Cs2MnCl7 (I4/mmm)
functional: HSE06
calculated least direct gap: 2.77 eV
density: 2.92 g/cm³
energy above competing phases: 45 meV/atom

BiSc3O6 (R-3), no spin
functional: r2SCAN+rVV10
calculated least direct gap: 3.89 eV

K<sub>3</sub>W<sub>2</sub>Br<sub>9</sub> (P6<sub>3</sub>/m, hexagonal)
functional: HSEsol
calculated least direct gap: 2.03 eV
density: 4.78 g/cm³
energy above competing phases: 37 meV/atom

PtSnO<sub>4</sub> (I4<sub>1</sub>md, tetragonal), no spin
functional: r2SCAN+rVV10
calculated least direct gap: 1.33 eV

AlOsO<sub>4</sub> (P-1, triclinic)
functional: HSE06
calculated least direct gap: 1.78 eV

Mn<sub>3</sub>WN<sub>4</sub> (P-43m, cubic)
functional: HSE06
calculated least direct gap: 2.09 eV

PtOF2 (P21/c)
functional: r2SCAN+rVV10
calculated least direct gap: 1.26 eV

Ga2SiO3 (P-1)
functional: r2SCAN
calculated least direct gap: 1.35 eV

LaYMgO4 (P4/nmm)
functional: r2SCAN
calculated least direct gap: 1.96 eV

strontium yttrate (P-6, hexagonal)
functional: r2SCAN
calculated least direct gap: 3.85 eV
lab value: SrY2O4 (Pnma): band gap 6.1 eV (vacuum-ultraviolet reflectance)

MnScO3 (Cc)
functional: HSE06
calculated least direct gap: 2.72 eV

La<sub>2</sub>CuTiO<sub>6</sub> (C2/c, monoclinic)
functional: HSE06
calculated least direct gap: 3.42 eV
density: 6.64 g/cm³
energy above competing phases: 77 meV/atom

AlWO<sub>5</sub> (Pc, monoclinic)
functional: HSE06+D3
calculated least direct gap: 1.81 eV
density: 6.15 g/cm³

Ti<sub>2</sub>ON<sub>2</sub> (Iba2, orthorhombic)
functional: r2SCANh
calculated least direct gap: 1.91 eV
density: 4.47 g/cm³
energy above competing phases: 44 meV/atom

Cs<sub>9</sub>TaAs<sub>8</sub>I<sub>6</sub> (P4, tetragonal)
functional: HSE06
calculated least direct gap: 2.92 eV
calculated band gap with spin-orbit coupling: 2.78 eV

FeWCl<sub>6</sub> (P-31m, trigonal)
functional: r2SCAN+U+rVV10
calculated least direct gap: 1.36 eV